Simulation summary

According to SCAN, VBGe2 (P3m1, #156) has a volume per atom of 15.0 Å³/atom.
At the PBE+D3(BJ) level, S (P3_121, #152) ((11-20)-plane biaxial strain: +0.8%) shows a minimum optical phonon frequency ω_min at the Γ point (imaginary modes negative) of 124.7 1/cm.
According to r2SCAN, chalcopyrite LiInSe2 has an orientationally averaged effective hole mass (harmonic average) of 0.489 m_0.
At the PBEsol level, BaHF (F-43m, #216) shows a heat of formation of -2.17 eV/atom.
According to PBE, layered LiNbO2 (P = 4.5 GPa) has an effective mass of electrons of 1.70 m_0.
At the PBEsol level, Hf6C5 (C2/m, #12) ((001)-plane biaxial strain: +1.6%) shows a density of states within about 0.4 eV of the Fermi energy of 0.237 states/eV per atom, an E_strained − E_unstrained of 9.011 meV atom⁻¹ and a mean in-plane stress (negative in compression) of 7.013 GPa.
At the PBEsol level, rutile-type ZrO2 (P4_2/mnm, #136) ((001)-plane biaxial strain: +1%) shows a volume per atom of 12.9 Å³/atom. In the lab, unstrained ZrO2 (P21/c) shows a volume of 11.72 Å³/atom (diffraction).
At the PBE level, a sheet of Bi2Te3 (biaxial strain ε_∥ = -0.5%) shows a CBM depth below vacuum of 4.43 eV.
At the HSE06@PBE level, Mg2ZnCl6 (C2/m) shows a calculated minimum direct energy gap of 6.039 eV.
According to PBE, ScGaO3 (P63/mmc) (+2% uniaxial strain along [0001]) has an E_strained − E_unstrained of 2.762 meV atom⁻¹ and a uniaxial stress (tension positive) of 3.981 GPa.
At the MACE-MPA-0 (machine-learned potential) level, Pt6PbSb (P4/mmm, #123) shows a bulk elastic modulus of 186 GPa.
At the PBE+D3 level, Ag4In2SnSb (Pmm2, #25) (P = 6 GPa) shows a density of states within about 0.2 eV of the Fermi energy of 0.374 states/eV per atom.
According to PET-OMat-S (machine-learned potential), Mn2PdNi5 (Pmmm, #47) has a bulk elastic modulus of 172 GPa.
According to PBE, PtPdSi2 (Pmn21) (-1.5% uniaxial strain along [010]) has a density of states within about 0.2 eV of the Fermi energy of 0.238 states/eV per atom.
At the GLLB-SC level, SrSc2SnO6 (R32, #155) shows a calculated minimum direct energy gap of 3.324 eV.
According to Tersoff (force field), Si5C (I-4m2, #119) (uniaxial strain ε = +2% along [001]) (remark: doubtful: it relaxed to a cell whose proportions differ from the given one's by over 8%) has a volume per atom of 16.2 Å³/atom.
At the SCAN level, ordered MoGe0.5Si1.5 (Aem2, #39) (remark: doubtful: it includes the strain energy of another functional's geometry) shows a heat of formation of -0.37 eV/atom.
At the r2SCAN level, Sn3SiGe4 (P3m1) (-1.5% biaxial strain in the (11-20) plane) shows a minimum optical phonon frequency ω_min at the Γ point (imaginary modes negative) of 30.82 1/cm.
At the rVV10 level, TaSn4S10 (P-3m1) (-1.6% uniaxial strain along [1-100]) shows a density of states within about 0.4 eV of the Fermi energy of 0.168 states/eV per atom, an E_strained − E_unstrained of 2.059 meV atom⁻¹ and a uniaxial stress (tension positive) of -1.827 GPa.
At the PBE level, Ge3Hf3N8 (Pm, #6) shows a calculated band-gap energy of 1.53 eV.
According to PET-OMat-S (machine-learned potential), tetragonal WO3 (P4/nmm, #129) (uniaxial strain ε = +1.5% along [001]) (remark: without LO-TO splitting) has a highest Γ-point phonon frequency of 992 1/cm.
According to vdW-DF-C09, Mg2ZnO3 (Pmmm, #47) (P = 1.5 GPa) has a volume per atom of 9.5 Å³/atom.
At the PBEsol level, CdZn3S3Se (R3m) (+3% biaxial strain in the (0001) plane) (remark: doubtful) shows an average high-frequency dielectric constant of 6.637 and a static refractive index n(0) averaged over directions of 2.576.
According to r2SCAN, Ge2SeTe (P4/mmm) (at 2 GPa) has a volume per atom of 23.7 Å³/atom.